DFT (LDA) run on vanadium disulfide, freestanding sheet, parallel bilayer, S-on-V stacking finished: net magnetic moment μ = 0.00 μB per atom
WC run on FeMo [Pm-3m], 1 + 1 superlattice finished: net magnetic moment μ = 0.93 μB per atom
DFT-PBE run on FeCoPt₂Pd₂Ni₂ [Pmmm], periodic 2/2 multilayer finished: net magnetic moment μ = 1.04 μB per atom
PBE+D3(BJ) run on VSnSe2S2 [P3m1], 2 + 2 superlattice finished: net magnetic moment μ = 0.17 μB per atom
DFT-PBEsol run on Co2PdPtNi2 [P3m1], 2 + 2 superlattice finished: net magnetic moment μ = 0.92 μB per atom
DFT-PBE run on Co4Mn2TiSb [P4/mmm], 1 + 1 superlattice finished: net magnetic moment μ = 1.37 μB per atom
revPBE run on PdFeCoNi [Pmmm] finished: net magnetic moment μ = 1.39 μB per atom; vs experiment: PdFeCoNi (alloy, Fm-3m): saturation moment per atom 1.453 μB (50 K, isothermal magnetization)
RPBE run on InMnO₃ [P6₃/mmc] (remark: not the ground state) finished: net magnetic moment μ = 0.77 μB per atom
B3LYP+D3(BJ)-ATM run on gadolinium scandate [P3m1], periodic 3/3 multilayer finished: net magnetic moment μ = 1.40 μB per atom
DFT (LDA) run on manganese disulfide, freestanding sheet (remark: not the ground state) finished: net magnetic moment μ = 0.91 μB per atom
DFT-PBEsol run on NiPt₂ [Fm3̄m] finished: net magnetic moment μ = 0.56 μB per atom
LDA+U run on alpha-FeSO4 [Cmcm] finished: net magnetic moment μ = 0.67 μB per atom